DFT results

* γ-AlH₃, (010) surface, thickness t = 7.4 Å: DFT-LDA conduction band minimum below the vacuum level 4.27 eV
* β-GaN, (110) surface, thickness t = 4.9 Å: WC conduction band minimum below the vacuum level 4.19 eV; vs experiment: GaN (P63mc): electron affinity 4.1 eV (n-type)
* Bi2Te2Se (R-3m), sheet, 1 layer: PBE+D3 conduction band minimum below the vacuum level 4.46 eV
* trigonal SnGe₂SeTe₂ (P3m1), (112̄0) surface, thickness t = 8.4 Å: DFT (PBEsol) conduction band minimum below the vacuum level 4.12 eV
* SnPtSe₃S, sheet: hybrid DFT (HSE06) (remark: doubtful) conduction band minimum below the vacuum level 4.45 eV
* HfZrP₂Cl₂, sheet: DFT (r2SCAN) conduction band minimum below the vacuum level 4.62 eV
* rhombohedral MgZnO₂ (R3̄m), (101̄0) surface, thickness t = 5.2 Å: DFT (PBEsol) conduction band minimum below the vacuum level 3.42 eV
* sphalerite ZnSe, (110) surface, thickness t = 15.9 Å: HSE06@PBE conduction band minimum below the vacuum level 3.69 eV; vs experiment: electron affinity 4.12 eV ((110) face, photoemission ionisation energy minus band gap)
* orthorhombic TaNbO₅ (Pmn2₁), (100) surface, thickness t = 9.6 Å: DFT (r2SCAN) conduction band minimum below the vacuum level 4.04 eV
* orthorhombic B₃Sb₂As (Imm2), (100) surface, thickness t = 7.2 Å: optB86b-vdW conduction band minimum below the vacuum level 4.74 eV
* orthorhombic GeSe, sheet, 1L: rev-vdW-DF2 conduction band minimum below the vacuum level 3.54 eV; vs experiment: GeSe (Pnma): electron affinity 4.27 eV (ionisation energy less the band gap)
* MgTe, (001) film, about 12 Å thick, with Se for the outermost Te: DFT (PBE) conduction band minimum below the vacuum level 3.80 eV
* rhombohedral Y₂O₃ (R3̄c), (0001) surface, thickness t = 10.1 Å: DFT (PBEsol) conduction band minimum below the vacuum level 1.15 eV; vs experiment: Y2O3 (Ia-3): electron affinity 1.84 eV
* Cr2Cl3Br3, sheet: RPBE+U (remark: doubtful) conduction band minimum below the vacuum level 4.67 eV
* orthorhombic LaGaO₃, (100) surface, thickness t = 8.3 Å: DFT (PBE) conduction band minimum below the vacuum level 3.29 eV
* orthorhombic AgBiSCl₂ (Cmcm), (100) surface, thickness t = 4.0 Å: DFT (PBE) conduction band minimum below the vacuum level 4.55 eV